Simulation summary

Within PBEsol, InGaAlP₃ [P3m1] is found to have an effective mass of electrons of 0.13 mₑ.

HfZr₂CN₂ [P3m1] (-2.4% [0001] uniaxial strain) was studied in PBEsol, where its atomic volume equals 11.8 Å³/atom.

Within PBEsol, ordered W₀.₇₅Mo₀.₂₅Te₂ [Pm] (pressurized to 4 GPa) is found to have a density of states within about 0.4 eV of the Fermi energy of 0.312 states/eV per atom.

Experiment gives Co (hexagonal, P63/mmc) a density of 8.9 g/cm³ (298 K). Within PBE, Co [Fd-3m] is found to have a density of 8.543 g/cc, a mean NN distance of 2.431 angstrom, an a-axis length of 6.502 angstrom and a shortest Co nearest-neighbor distance of 2.299 angstrom.

In the lab, Na (Im-3m) at ambient pressure shows a volume of 39.49 Å³/atom (293 K, diffraction). Within PET-OMat-S (machine-learned potential), Na [Im-3m] (at 6 GPa) is found to have an atomic volume of 25.3 Å³/atom.

FeMn₂Ni [P4/mmm] was studied in PBE (remark: not the ground state), where its atomic volume equals 10.6 Å³/atom.

ordered Ge₀.₅Si₅.₅C [R3m] was studied in PBE, where its density of states within about 0.4 eV of the Fermi energy equals 0.092 states/eV per atom.

Within GFN1-xTB (tight binding), ordered Ge₀.₂₅Si₀.₇₅ [R3m] (pressurized to 0.5 GPa) is found to have a lowest Γ-point phonon frequency excluding acoustic modes (imaginary reported as negative) of 78.11 cm⁻¹.

Within LDA, PtNi₆ [C2/m] (ISPIN = 1) is found to have an a-axis length of 10.50 angstrom, a lattice parameter b of 2.547 angstrom, a unit-cell parameter c of 6.035 angstrom, a density of 12.02 g/cc and a mean NN distance of 2.415 angstrom.

Within PBE, ordered BaHf₀.₂₅Zr₀.₂₅Ti₀.₅O₃ [Amm2] ((100)-plane biaxial strain: +2%) (remark: doubtful) is found to have a harmonic mean of the directional hole effective masses of 1.415 mₑ.

rock salt ZrN [Fm3̄m] was studied in PBE (remark: without LO-TO splitting), where its highest optical phonon frequency at Γ equals 477 cm⁻¹.

Within MACE-MPA-0 (machine-learned potential), YAuS₂O₈ [Amm2] is found to have a lowest Γ-point phonon frequency excluding acoustic modes (imaginary reported as negative) of 37.93 cm⁻¹.

Experimentally, Co2SiO4 (olivine, Pnma) has an ordered moment of 3.86 μB (single crystal, for Co, 2.5 K, Co1 site (0,0,0), total moment, single-crystal neutron diffraction). Co2SiO4 [Fd-3m] (spins alternating (001) planes) was studied in PBEsol, where its largest atomic spin magnetic moment equals 2.488 μ_B.

TaNb₂Ru₉ [P4/mmm] (-2.4% strain along the [110] axis, no transverse cell relaxation) was studied in LDA, where its density of states within about 0.4 eV of the Fermi energy equals 1.086 states/eV per atom.

Within LDA, ordered Cs₀.₂₅K₀.₇₅ [Fm3̄m] is found to have a density of states within about 0.2 eV of the Fermi energy of 0.927 states/eV per atom.

Experiment gives Sb2Te3 (R-3m) a = 4.26 Å and a density of 6.29 g/cm³ (solid at its melting point). Within PBE+D3(BJ), Sb2Te3 [R-3m] is found to have an a-axis length of 4.273 angstrom, a unit-cell parameter c of 29.89 angstrom, a density of 6.601 g/cc and a mean NN distance of 3.033 angstrom.

Be2YN2Cl [P-6m2] (on the lattice of Be2ScN2Cl) was studied in PBEsol (remark: doubtful), where its harmonic mean of the directional hole effective masses equals 0.985 mₑ.

ordered AlAs₀.₁₂₅P₀.₃₇₅Sb₀.₅ [R3m] (+2% [112̄0] uniaxial strain) was studied in PBEsol, where its E_strain equals 2.719 meV atom⁻¹ and its uniaxial stress σ (positive in tension) equals 1.748 GPa.

ZrPtAs₂Cl₂ [P2/m] (pressurized to 6 GPa) was studied in r2SCAN+D3(BJ), where its calculated energy gap equals 0.00 eV.

BaTaO₃ [Pm3̄m] ((111)-plane biaxial strain: +1.5%) was studied in PBEsol, where its density of states within about 0.2 eV of the Fermi energy equals 0.246 states/eV per atom.

Within PBEsol, Ba₂PbGeF₁₂ [C2/m] (-4.5% [010] uniaxial strain) is found to have a longest Ge bond length in the first coordination shell of 1.820 angstrom and a mean ε_trans of 2.206 %.

Within PET-OMat-S (machine-learned potential), YGaAlN₃ [Cm] is found to have an atomic volume of 13.1 Å³/atom.

Within LAK, Fe₄Co₂PtNi [Amm2] (-3.6% [100] uniaxial strain) is found to have a net spin moment of 2.06 μB/atom.

Within EAM (force field), ordered W₀.₅Mo₀.₅Co₃ [P6̄m2] (+1% biaxial strain in (0001), no Poisson relaxation) is found to have an E_strain of 3.120 meV atom⁻¹ and an avg. in-plane stress (+ = tension) of 3.998 GPa.